1. CsSnI3 (Pnma, orthorhombic): HSE06+D3 (remark: it relaxed far from the starting structure) calculated smallest valence-to-conduction band separation at the same k-point 1.02 eV
2. NaAsS2 (P2_1/c, monoclinic), r2SCAN-optimized structure: DD-r2SCANH with spin-orbit coupling calculated smallest valence-to-conduction band separation at the same k-point 2.49 eV; vs experiment: band gap 2.23 eV
3. Aurivillius-phase SrBi2Nb2O9 (Cmc2_1, orthorhombic), r2SCAN-optimized structure: an optimally tuned hybrid with spin-orbit coupling calculated smallest valence-to-conduction band separation at the same k-point 4.05 eV; vs experiment: band gap 3.43 eV (orthorhombic)
4. LiFePO4 (Pnma, orthorhombic), geometry optimized at the r²SCAN+U level: r2SCAN0 calculated smallest valence-to-conduction band separation at the same k-point 5.39 eV
5. spinel CdIn2O4 (Fd-3m), on the r2SCAN structure: HSE06 calculated smallest valence-to-conduction band separation at the same k-point 2.61 eV
6. alpha-Al2O3 (R-3c), on the r2SCAN structure: G0W0 from HSE06 calculated smallest valence-to-conduction band separation at the same k-point 10.00 eV; vs experiment: band gap 9.0 eV (sapphire)
7. SnP2S6 (R3, rhombohedral), based on the r²SCAN-rVV10 crystal structure: an optimally tuned hybrid with spin-orbit coupling calculated smallest valence-to-conduction band separation at the same k-point 2.72 eV
8. KCu3S2 (C2/m), on the r2SCAN structure: HSE06 with spin-orbit coupling calculated smallest valence-to-conduction band separation at the same k-point 1.62 eV; vs experiment: band gap 1.46 eV (powder, UV-vis absorption)
9. Li2MoO4 (R-3, rhombohedral): B3LYP calculated smallest valence-to-conduction band separation at the same k-point 6.35 eV
10. Tl4PbTe3 (I4/mcm, tetragonal): HSE06+D3 calculated smallest valence-to-conduction band separation at the same k-point 0.16 eV; vs experiment: band gap 0.19 eV (tetragonal, single crystal, ellipsometry / UV-vis diffuse reflectance)
11. Sn2P2Se6 (P2_1/c, monoclinic), based on the r²SCAN-rVV10 crystal structure: LC-ωPBE calculated smallest valence-to-conduction band separation at the same k-point 6.05 eV; vs experiment: band gap 1.73 eV (single crystal)
12. K4Nb2S11 (Pca2_1, orthorhombic), based on the r²SCAN-rVV10 crystal structure: PBE0 calculated smallest valence-to-conduction band separation at the same k-point 3.01 eV